Calculations on NiPt (I4_1/amd) with r²SCAN yield a formation enthalpy of -0.1 eV per atom. Experimentally, NiPt (P4/mmm) has a formation enthalpy of -19 kJ/mol (298 K, calorimetry).
Calculations on ZnRh2SiS6 (P2_1/c) with r²SCAN+rVV10 yield a formation enthalpy of -0.6 eV per atom.
With r²SCAN+U, we obtain for ZnMn3Ti2O8 (Imm2) a formation enthalpy of -2.5 eV per atom.
Calculations on CoSnNbO6 (P2_12_12) with r²SCAN+U+rVV10 yield a formation enthalpy of -2.1 eV per atom.
Calculations on HfGeF8 (C2/c) with r²SCAN+rVV10 yield a formation enthalpy of -3.3 eV per atom.
With r²SCAN, we obtain for Sr2MgAlN3 (P21/c) a formation enthalpy of -1.1 eV per atom.
With r²SCAN, we obtain for Fe2UO6 (P-31m) a formation enthalpy of -2.3 eV per atom.
With r²SCAN, we obtain for BaCrMoTe4 (P-1) a formation enthalpy of -0.8 eV per atom.
Calculations on Mn2Fe8O5(PO4)5 (C2/c) with r²SCAN+U yield a formation enthalpy of -2.1 eV per atom.
Calculations on AlGe3N5 (C2/m) with HSE yield a formation enthalpy of -0.4 eV per atom.
Calculations on Ca5CAs2 (P2_1/m) with r²SCAN yield a formation enthalpy of -0.8 eV per atom.
Calculations on Mn3Ni8Al5 (Pm-3m) with r²SCAN yield a formation enthalpy of -0.5 eV per atom.
Calculations on BiScSe3 (Fddd) with r²SCAN+rVV10 yield a formation enthalpy of -1.2 eV per atom.
With SCAN, we obtain for BaCu2O4 (Cmmm) a formation enthalpy of -1.5 eV per atom.
Calculations on CoC4 (Pmmm) with r²SCAN+rVV10 yield a formation enthalpy of 0.6 eV per atom.
With r²SCAN, we obtain for Ti6Ge (P21/m) a formation enthalpy of -0.2 eV per atom.
Calculations on Sr3B14F6 (Cmcm) with r²SCAN+rVV10 yield a formation enthalpy of -1.5 eV per atom.
With r²SCAN+rVV10, we obtain for Hg2CdI4 (I-42m) a formation enthalpy of -0.4 eV per atom.
Calculations on Re2FePt (P-6m2) with r²SCAN yield a formation enthalpy of 0.1 eV per atom.
Calculations on GeNbO3F (P2_1/c) with HSE yield a formation enthalpy of -2.3 eV per atom.
With r²SCAN+rVV10, we obtain for RuSF2 (C2/m) a formation enthalpy of -1.5 eV per atom.
With r²SCAN, we obtain for Nb3NiSi2 (P2_1/m) a formation enthalpy of -0.6 eV per atom.
With r²SCAN, we obtain for Mg2NbN3 (Amm2) a formation enthalpy of -0.9 eV per atom.
Calculations on GaSn3As5 (P222) with r²SCAN+rVV10 yield a formation enthalpy of -0.1 eV per atom.